DFT results

[PBEsol] Co2Fe3Mn [P-3m1, trigonal]: cell parameter a = 3.960 Å, lattice constant c = 4.846 Å, ρ_calc = 8.585 g/cm^3, average nearest-neighbor distance = 2.420 Å, shortest Co–X distance (X in the first shell) = 2.418 Å, d_max from Co to its first coordination shell = 2.428 Å
[rev-vdW-DF2] KNaCl2 [P-3m1], +1.5% biaxial strain in the (0001) plane: harmonic average of the effective mass of holes over crystal directions = 1.448 mₑ, strain energy = 1.557 meV per atom, half-trace of the in-plane stress tensor (compression negative) = 0.619 GPa
[PET-MAD-S 1.6 (machine-learned potential)] In4NP3 [R3m, rhombohedral]: isotropic shear modulus μ (Hill approximation) = 33.48 GPa, Young's modulus (Voigt–Reuss–Hill average) = 87.40 GPa, single-crystal elastic constant C11 = 124.0 GPa, single-crystal elastic constant C12 = 51.40 GPa, single-crystal elastic constant C13 = 43.05 GPa, single-crystal elastic constant C33 = 150.9 GPa
[r²SCAN] ε-Ti2N [P42/mnm]: V/N = 12.3 Å³/atom [experiment: volume 12.37 Å³/atom (diffraction)]
[PBEsol] Ca3Ga [Fm-3m, cubic], at 2 GPa: D(E) averaged from about 0.2 eV below to about 0.2 eV above EF = 0.721 states/eV per atom, average band velocity magnitude at EF = 3.575 10⁵ m/s
[MACE-MPA-0 (machine-learned potential)] AsTaTe4 [Cmmm, orthorhombic], at 2 GPa: V/N = 29.2 Å³/atom
[PBE+U] Cs2Fe3K2O6 [C2/m, monoclinic]: formation energy per atom = -1.60 eV per atom
[PBE] CrN4Nb3 [R-3m, rhombohedral]: spin polarisation near the Fermi level = 1.56 %, maximum site-projected spin moment = 2.344 Bohr magnetons